DFT results

rubidium cadmium trichloride in P6₃mc, no. 186 | DFT (PBEsol) (remark: without LO-TO splitting) | highest zone-center phonon: 259 cm-1
ordered Sc₀.₅In₀.₅N in R3̄m, no. 166, ε_biax = -2% in the (0001) plane | DFT (PBE) (remark: without LO-TO splitting) | highest zone-center phonon: 587 cm-1
BaAl₂ZrO₆ in P4/mmm, no. 123 | PET-OMat-S (machine-learned potential) (remark: without LO-TO splitting) | highest zone-center phonon: 834 cm-1
fluorite calcium difluoride, under uniaxial strain of +1.5% in the [110] direction | r2SCAN meta-GGA (remark: without LO-TO splitting) | highest zone-center phonon: 329 cm-1 [observed: unstrained CaF2 (fluorite, Fm-3m): highest zone-centre phonon = 320 cm⁻¹ (Raman spectroscopy)]
ordered Cs₀.₅K₀.₅Cl in Cmcm, no. 63 | revPBE+D3(BJ) (remark: without LO-TO splitting) | highest zone-center phonon: 185 cm-1
zinc-blende GaP in F-43m, +2.4% biaxial strain in the (001) plane | r²SCAN+D3(BJ) (remark: without LO-TO splitting) | highest zone-center phonon: 362 cm-1 [observed: unstrained GaP (F-43m): highest zone-centre phonon = 364.8 cm⁻¹ (far-infrared ellipsometry)]
phenacite-type trigermanium tetranitride | DFT (PBE) (remark: without LO-TO splitting) | highest zone-center phonon: 867 cm-1 [observed: Ge3N4 (Fd-3m): highest zone-centre phonon = 854 cm⁻¹ (polycrystal, Raman)]
Mn₂OTe in P3m1, no. 156 | MACE-MPA-0 (machine-learned potential) (remark: doubtful: it relaxed to a cell whose proportions differ from the given one's by over 8%; without LO-TO splitting) | highest zone-center phonon: 411 cm-1
GeSb2S4 in I-4m2 | DFT-LDA (remark: without LO-TO splitting) | highest zone-center phonon: 231 cm-1
TiSiC₂ in R3m, no. 160 | DFT (PBEsol) (remark: without LO-TO splitting) | highest zone-center phonon: 753 cm-1
wurtzite CdSe in P63mc, -1.6% biaxial strain in the (11-20) plane | bond-order (force field) (remark: without LO-TO splitting) | highest zone-center phonon: 234 cm-1
willemite-II Si3N4 in I-43d | DFT (PBEsol) (remark: without LO-TO splitting) | highest zone-center phonon: 921 cm-1 [observed: Si3N4 (beta, P63/m): highest zone-centre phonon = 1045 cm⁻¹ (ceramic, 300 K, micro-Raman)]